Calculated properties

[HSE06@PBE] MgPbSeTe(11-20) surface (R3m, no. 160), 6.4 Å thick film: electron affinity = 3.70 eV
[MACE-MPA-0 (machine-learned potential)] MgCu2-type SrPt2, neutral Pt vacancy defect, 24-atom cell, Pt-rich growth conditions: defect formation energy = 2.10 eV
[GGA-PBE] WMoGe2Si2 (Amm2, no. 38), Hf on the W site, 25% Hf substitution: lattice constant a = 4.668 Å, lattice constant b = 4.674 Å, lattice constant c = 8.154 Å, mean distance from the doped site to its 10 nearest neighbours = 2.745 Å, change in volume per atom = 2.183 %
[PET-OMat-S (machine-learned potential)] In4Ga2NSb5 (P3m1, no. 156): volume = 30.9 Å³/atom
[revPBE+D3(BJ)] Cu3Au-type NaPb3(111) surface, 8.4 Å thick film (remark: doubtful: it includes the strain energy of another functional's geometry): surface energy = 0.69 J/m2
[GGA-PBE] HfSiO4 (I4_1/amd, no. 141): shear modulus (Hill average) = 103.6 GPa, Young's modulus (Hill average) = 267.3 GPa, elastic constant C11 = 395.3 GPa, elastic constant C12 = 60.48 GPa, elastic constant C13 = 143.3 GPa, elastic constant C33 = 458.4 GPa; vs measured: Young's modulus 297 GPa (powder, nanoindentation)
[HSE06@PBE] BiAsSeTe2 (R3m, no. 160), 2D sheet, 2 monolayers (remark: doubtful): electron affinity = 4.28 eV
[GGA-PBE] In2Al2AsPSb2 (Pm, no. 6): volume = 29.0 Å³/atom
[GGA-PBE] ordered Hf0.5Zr0.5Mo2 (F-43m, no. 216), neutral Zr vacancy defect, 24-atom host supercell: density of states within about 0.4 eV of the Fermi level = 0.820 states/eV per atom
[GGA-PBE] GeSi2C2Sn(11-20) surface (P3m1, no. 156), 3.5 Å thick film: electron affinity = 3.99 eV
[GGA-PBEsol] CoNiCu(110) surface (I4mm, no. 107), 7.1 Å thick film: net moment = 0.79 μB/atom
[r²SCAN] AlNi (C2/m, no. 12) (remark: doubtful: it includes the strain energy of another functional's geometry): energy of formation = -0.58 eV/atom; vs measured: AlNi (CsCl type, Pm-3m): formation enthalpy -28.3 kcal/mol, or -0.614 eV/atom (298 K)
[DFT-LDA] ScCu3In2O6(010) surface (C2/m, no. 12), 4.9 Å thick film: ionization energy = 4.97 eV
[GGA-PBEsol] LaSi2NbO8 (I-4m2), (100) surface, 10.3 Å film: mean distance to the nearest neighbour = 1.729 Å, distance between the film's outermost nuclei = 9.223 Å, shortest distance between two atoms = 1.589 Å
[LAK] B2 SrCd: calculated band gap = 0.00 eV
[PBEsol+D3(BJ)] Ge2SiN4 (Pm, no. 6), Al on the Ge site (site 2 of 4), 1-in-8 replacement (remark: doubtful: it includes the strain energy of another functional's geometry): substitution energy = -0.83 eV